Simulation summary

DFT-PBEsol predicts that Bi-IV (No. 64) ((100) plane strained biaxially by +1.5%) has a volume of 31 Å^3/atom. Measurements on unstrained Bi (R-3m) find a volume of 35.38 Å³/atom (diffraction).

DFT-PBEsol predicts that In2GaPAs2 (No. 8) has a volume of 25 Å^3/atom.